Within r2SCAN meta-GGA, ZnPtSb (F4̄3m) is found to have an interband ε2 (3 eV) of 15 and an interband ε2 (5 eV) of 5.6.
Within r2SCAN+U, NpBa₂Cs₂O₆ (C2/m) is found to have an electrons per atom (filled shells, Np 5f) of 3.6, a band centre from the valence band top (filled shells, Np 5f) of -1.03 eV, an electrons per atom (filled shells, O 2p) of 5.0 and a band centre from the valence band top (filled shells, O 2p) of -1.49 eV.
ferric arsenate (Imma) was studied in r2SCAN+U, where its Curie Weiss temperature equals -231 K.
Within r2SCAN meta-GGA, In₃Zr₂Mg₃ (Pmmm) is found to have a nearest neighbours (Mg–In) of 3.05 Å, a nearest neighbours (Zr–In) of 3.07 Å and a nearest neighbours (Mg–Mg) of 3.09 Å.
NaTl2PbBr5 (Cmc21) was studied in r2SCAN+rVV10, where its mean Bader basin volume (Na) equals 9.8 Å³, its mean Bader basin volume (Tl) equals 32.3 Å³, its mean Bader basin volume (Pb) equals 25.6 Å³ and its mean Bader basin volume (Br) equals 38.7 Å³.
Within r2SCAN meta-GGA, B2 PdLi is found to have an elastic constant (C11) of 107 GPa, an elastic constant (C12) of 69.4 GPa and an elastic constant (C44) of 44.2 GPa.
Au₃La₄O₄Cl (Amm2) was studied in r2SCAN shifted to the HSE06 gap, where its refractive index at long wavelengths equals 2.93, its electronic permittivity equals 8.59, its refractive index at 589 nm equals 4.64, its birefringence at long wavelengths equals 0.335, its birefringence at 589 nm equals 2.279 and its onset of direct absorption at 1 per μm equals 2.05 eV.
Within r2SCAN + SOC, C13H19NO (Cc) is found to have a valence spin splitting of 0.00 meV and a conduction spin splitting of 0.00 meV.
Within r2SCAN meta-GGA, Ba2PoO4 (I4/mmm) is found to have a distance to the next valence band of 2.48 eV.
Sr2GaAsSe5 (Cmc21) was studied in r2SCAN+rVV10, where its nearest neighbours (Ga–Se) equals 2.37 Å, its nearest neighbours (As–Se) equals 2.44 Å and its nearest neighbours (Sr–Se) equals 3.08 Å.
Within r2SCAN meta-GGA, Co4Ga (I4/m) is found to have a bulk modulus of 185 GPa.
Within r2SCAN+U, In₂CoGeO₆ (R3) is found to have an electron density of states mass of 0.25 m_e, an effective density of conduction states at 300 K of 3.1e+18 per cm³, a distance to the next conduction band of its spin of 1.73 eV, a hole mass of 3.9 m_e, a hole density of states mass of 4.2 m_e and an effective density of valence states at 300 K of 2.1e+20 per cm³.
Within r2SCAN meta-GGA, Rh₃Ni₃V₂ (Pmmm) is found to have an interband ε2 (3 eV) of 24 and an interband ε2 (5 eV) of 6.7.
Within r2SCAN meta-GGA, Mo₄Nb₅Ti₂ (C2/m) is found to have a shear modulus of 34.5 GPa, a Young's modulus of 97.4 GPa, a Poisson ratio of 0.41, a density of 8.49 g/cm³, a hydrostatic bulk modulus of 183 GPa and a universal anisotropy index of 12.
Within r2SCAN+rVV10, C₁₇H₁₅BrO₃S (P1̄) is found to have a mean Bader charge (C) of 0.02 e, a mean Bader charge (H) of 0.06 e, a mean Bader charge (O) of -1.30 e, a mean Bader charge (S) of 2.70 e and a mean Bader charge (Br) of -0.11 e.
Within r2SCAN+rVV10, NaAuBr₄·2H₂O (Pnma) is found to have a volume of 18.0 Å³/atom. Experiment gives it a volume of 18.96 Å³/atom (293 K, diffraction).
Mn4SnS8 (R-3m) was studied in r2SCAN meta-GGA, where its states at the Fermi level per eV per atom of its element (Mn 3d) equals 0.48, its states at the Fermi level per eV per atom of its element (Sn 5s) equals 0.14, its states at the Fermi level per eV per atom of its element (Sn 5p) equals 0.10 and its states at the Fermi level per eV per atom of its element (S 3p) equals 0.42.
YRuIrP2 (I-4m2) was studied in r2SCAN meta-GGA, where its states at the Fermi level per eV per atom of its element (Y 4d) equals 0.39, its states at the Fermi level per eV per atom of its element (Ru 4d) equals 0.47, its states at the Fermi level per eV per atom of its element (Ir 5d) equals 0.29 and its states at the Fermi level per eV per atom of its element (P 3p) equals 0.14.
Mn₂MgTe₄ (Fd3̄m) was studied in r2SCAN + SOC, where its orbital moments (spins along a, Mg) equals 0.002 μB, its orbital moments (spins along a, Mn) equals 0.035 μB and its orbital moments (spins along a, Te) equals 0.023 μB.
Within r2SCAN+rVV10, CeLaBr₆ (Amm2) is found to have an electrons per atom (filled shells, La 5d) of 1.6, an electrons per atom (filled shells, La 4f) of 0.2, a band centre from the valence band top (filled shells, La 4f) of -2.55 eV, an electrons per atom (filled shells, Ce 5d) of 1.6, an electrons per atom (filled shells, Ce 4f) of 1.2 and a band centre from the valence band top (filled shells, Ce 4f) of -0.24 eV.
Al₃Cr (Pm3̄m) was studied in r2SCAN meta-GGA, where its mean Bader charge (Cr) equals -0.16 e and its mean Bader charge (Al) equals 0.05 e.
silver antimony selenide (R3̄m) was studied in r2SCAN meta-GGA, where its field gradient Vzz (Ag) equals 0.25 ×10²¹ V/m², its field gradient's asymmetry (Ag) equals 0.00, its field gradient Vzz (Sb) equals 0.37 ×10²¹ V/m², its field gradient's asymmetry (Sb) equals 0.00, its quadrupole coupling size (Sb) equals 4.87 MHz and its highest NQR line (Sb) equals 1.46 MHz.
CrIn₂F₄ (I4/mmm) was studied in r2SCAN+U, where its permittivity at 633 nm (ε1) equals 2.9 and its permittivity at 633 nm (ε2) equals 0.86.
C15H18N2O5 (P-1) was studied in r2SCAN+rVV10, where its formation energy equals -0.35 eV/atom.
CrSr₂F₈ (C2/m) was studied in r2SCAN+U, where its net magnetic moment equals 0.18 μB/atom.
Within r2SCAN meta-GGA, La3Ir2Ga9 (Immm) is found to have an absorption of a small sphere in water (400 to 700 nm) of 13 μm²/μm³ and an absorption of a small sphere in water (700 to 1350 nm) of 4.0 μm²/μm³.
Within r2SCAN shifted to the HSE06 gap, In7GaO12 (C2/c) is found to have a calculated onset above band gap of 0.75 eV, an onset of direct absorption at 10 per μm of 3.95 eV, a direct absorption at 589 nm of 0.00 per μm and an efficiency of an ideal solar cell 0.5 μm thick by direct absorption of 2.1 %.
Within r2SCAN meta-GGA, Al₂Ag₉Mg (P4/mmm) is found to have a reflectance (450 nm) of 54 %, a reflectance (550 nm) of 75 %, a reflectance (633 nm) of 81 % and a reflectance (650 nm) of 82 %.
Within r2SCAN meta-GGA, CoCaSrN₂ (C2/m) is found to have a mean Bader basin volume (Sr) of 19.2 Å³, a mean Bader basin volume (Ca) of 14.0 Å³, a mean Bader basin volume (Co) of 17.5 Å³ and a mean Bader basin volume (N) of 17.4 Å³.
full-Heusler SnPd₂Lu was studied in r2SCAN meta-GGA (remark: metallic, and in good metals electrons carry most of the heat), where its electronic thermal conductivity by Wiedemann Franz at 300 K equals 17 W/(m K), its bulk over shear modulus equals 3.93, its longitudinal sound speed equals 3.88 km/s, its transverse sound speed equals 1.69 km/s, its mean sound speed equals 1.91 km/s, its Debye temperature equals 215 K and its minimum lattice thermal conductivity equals 0.58 W/(m K). Experimentally, it has a Debye temperature of 246 K (cubic L21 Heusler, ceramic, calorimetric, relaxation calorimetry).
CoZnF₆ (R3̄) was studied in GW (G0W0 from r2SCAN), where its calculated band gap equals 2.66 eV.
Within r2SCAN meta-GGA, Ga₂CuHf (P4/mmm) is found to have a formation energy of -0.40 eV/atom.